Simulation summary

Calculations on CeNiGe (space group I41md, No. 109) with DFT-r2SCAN yield an E_form of -0.74 eV atom⁻¹. With r2SCAN+rVV10, we obtain for a neutral Cd vacancy in MgCdSiSe4 (space group I-4) (Cd-rich) a ΔE_f of 3.18 eV. Calculations on a (0001) slab of Lu3InSe6 (space group R-3, No. 148) with r2SCAN+rVV10 yield a surface energy σ of 0.22 J/m². In the lab, CuI (F-43m) shows a band gap of 3.12 eV. With DFT-HSE06, we obtain for CuI (space group Pbam, No. 55) a computed direct band gap of 2.75 eV. Calculations on Ba2GdAlO5 (space group P21/m) with DFT-r2SCAN yield an E_form of -3.30 eV atom⁻¹. Calculations on LiBaHTe (space group P3m1, No. 156) (compare: mixture) with DFT (LDA) yield a DFT-LDA atomic volume of 21.69 Å3/atom and an E_f (LDA) of -1.195 eV atom⁻¹. With DFT-r2SCAN, we obtain for V2Cu8Sb2H (space group P4/mmm) a mass density of 8.65 g/cm3, an energy of cohesion of 3.67 eV atom⁻¹ and a density of states at the Fermi energy of 0.257 per eV per atom. Calculations on Sn2OIF (space group Cmme, No. 67) with r2SCAN+rVV10, averaged at 300 K yield a mean hole effective mass m_h* of 1.14 m0. Calculations on Rb6K2Nb2O9 (space group P-1, No. 2) with DFT (LDA) yield a mass density of 3.94 g/cm3. Calculations on orthorhombic BiSbSe3 (space group Pnma) with r2SCAN+rVV10 yield an E_form of -0.36 eV atom⁻¹. Calculations on PbSnTe2 (space group P4/mmm, No. 123) with r2SCAN+rVV10 yield an E_form of -0.38 eV atom⁻¹. With HSE (33% exact exchange) defect energies in mass action, we obtain for InP with 15% AlP, doped with 10^18.3 cm⁻³ Mg, grown at 720 °C with anion share 0.75 and 10^−1 bar of hydrogen, annealed at 550 °C a log10 of the hole concentration in cm⁻³ of 17.40. With LDA (rigid bands), we obtain for H|Ge2Si3|Cl at −1% strain with 5×10¹² holes per cm² a bandgap Stark shift of 133 meV and a capacitance equivalent thickness of 1.89 nm. With PBE, we obtain for the Ti electrode separated from the Si(110) substrate by 1 ZnS planes a Φ_Bn of 1.12 eV and a slope parameter S of 0.16. Calculations on Nb2V2N5 (space group C2/m, No. 12) with DFT-r2SCAN yield a volume of 10.5 Å3/atom. With DFT-r2SCAN, we obtain for Ca5ZnO6 (space group C2/m, No. 12) an E_form of -2.90 eV atom⁻¹.